{"compound": "AuSnBi", "space_group": "I4mm", "method": "BEEF-vdW", "volume [Å³ per atom]": 26.8}
{"compound": "C3H3IO2", "space_group": "Cmce", "system": "at 0.5 GPa", "method": "r²SCAN+D3(BJ)", "calculated smallest direct gap [eV]": 2.851}
{"compound": "Lu2GeBr2", "space_group": "P-3m1", "method": "PET-OMAD-S+D3(BJ) (machine-learned potential)", "bulk modulus [GPa]": 31}
{"compound": "monoclinic Sc6S2Se2Te5", "space_group": "C2/m, #12", "system": "pressurized to 1.5 GPa", "method": "HSE06+D3", "calculated band gap [eV]": 1.06}
{"compound": "tetragonal HfCdF6", "space_group": "P4/mmm, #123", "method": "DFT-LDA", "volume [Å³ per atom]": 18.6}
{"compound": "orthorhombic Ba3SiO", "space_group": "Imma, #74", "method": "HSE06 hybrid DFT", "volume [Å³ per atom]": 30.7}
{"compound": "tetragonal AgTiSi2", "space_group": "P4/nmm, #129", "method": "DFT (PBEsol)", "elastic constant C33 [GPa]": 195.0, "elastic constant C44 [GPa]": 78.55, "Poisson's ratio (Hill average)": 0.269, "longitudinal speed of sound in a polycrystal [km/s]": 6.301, "transverse speed of sound in a polycrystal [km/s]": 3.543, "elastic Debye temperature [K]": 476.8}
{"compound": "tetragonal Al4PAsSb2", "space_group": "I-42m, #121", "method": "DFT (PBEsol)", "electron effective mass [electron masses]": 0.31}
{"compound": "ScAuIn5", "space_group": "P4/mmm", "system": "-3% uniaxial strain along [001]", "method": "r2SCAN meta-GGA", "calculated band gap [eV]": 0.00}
{"compound": "monoclinic GaAl3Cd2S8", "space_group": "C2, #5", "method": "mBEEF", "remark": "doubtful: it includes the strain energy of another functional's geometry", "formation energy [eV per atom]": -1.06}
{"compound": "tetragonal Ni2ZrSi2", "space_group": "I4/mmm, #139", "method": "HSE06 hybrid DFT", "density of states within about 0.2 eV of the Fermi level [states/eV per atom]": 0.371}
{"compound": "monoclinic C6H7N3O3", "space_group": "P21/c, #14", "system": "+1.6% biaxial (001) strain at constant perpendicular cell length", "method": "r2SCAN meta-GGA", "calculated band gap [eV]": 3.41}
{"compound": "tetragonal GaMoNb4", "space_group": "P4/mcc, #124", "method": "MACE-MPA-0 (machine-learned potential)", "remark": "without LO-TO splitting", "highest zone-center phonon [cm⁻¹]": 210}
{"compound": "9R-barium ruthenate", "space_group": "R-3m, #166", "system": "ε_[1-100] = +0.75%, uniaxial", "method": "r2SCAN meta-GGA", "lattice constant a [Å]": 5.782, "lattice constant c [Å]": 21.55, "density [g/cm³]": 6.895, "mean distance to the nearest neighbour [Å]": 2.168, "shortest distance from O to its first shell of neighbours [Å]": 1.973, "longest distance from O to its first shell of neighbours [Å]": 2.009, "lab value": "unstrained BaRuO3 (R-3m): a = 5.755, c = 21.621 Å (diffraction)"}
{"compound": "tetragonal AlFe3Ti2", "space_group": "P4/mmm, #123", "system": "ε_[001] = +2%, uniaxial", "method": "PET-OMat-S (machine-learned potential)", "volume [Å³ per atom]": 12.7}
{"compound": "monoclinic Sn5Y4Ge", "space_group": "C2/m, #12", "method": "PET-MAD-S 1.6 (machine-learned potential)", "remark": "without LO-TO splitting", "highest zone-center phonon [cm⁻¹]": 191}
{"compound": "rhombohedral Pt4Ca4Si3Ge", "space_group": "R3, #146", "method": "HSE12s", "calculated band gap [eV]": 0.00}
{"compound": "monoclinic C2F6O", "space_group": "P21/m, #11", "method": "HSE06+D3(BJ)", "calculated band gap [eV]": 6.21}
{"compound": "monoclinic Pb4SSe2Te", "space_group": "C2/m, #12", "system": "+1.5% biaxial (001) strain at constant perpendicular cell length", "method": "DFT (PBEsol)", "calculated smallest direct gap [eV]": 0.398}
{"compound": "hexagonal RhScGe", "space_group": "P-62m, #189", "system": "ε_[11-20] = +0.8%, uniaxial", "method": "r2SCAN meta-GGA", "volume [Å³ per atom]": 16.5}
{"compound": "K2VCl3F", "space_group": "Immm", "system": "spins alternating (110) planes", "method": "r2SCAN meta-GGA", "density [g/cm³]": 2.591, "mean distance to the nearest neighbour [Å]": 2.554}
{"compound": "trigonal TiZrHfSe6", "space_group": "P312, #149", "system": "biaxial ε_∥ = +1%, (0001) plane", "method": "r²SCAN+D3(BJ)", "energy relative to the unstrained cell [meV/atom]": 2.001, "mean in-plane stress, positive in tension [GPa]": 1.409}
{"compound": "cubic SnAg3", "space_group": "Fm-3m, #225", "system": "with the lattice vectors of Pd3Sn", "method": "r2SCAN meta-GGA", "density of states within about 0.2 eV of the Fermi level [states/eV per atom]": 0.193, "mean Fermi velocity [10⁵ m/s]": 13.75, "elastic constant C11 [GPa]": 200.6, "elastic constant C12 [GPa]": 202.3, "elastic constant C44 [GPa]": 96.85}
{"compound": "orthorhombic carbon dioxide (CO2)", "space_group": "Pbcn, #60", "method": "r²SCAN+D3(BJ)", "volume [Å³ per atom]": 13.8, "lab value": "CO2 (Pa-3): volume 14.82 Å³/atom (150 K, diffraction)"}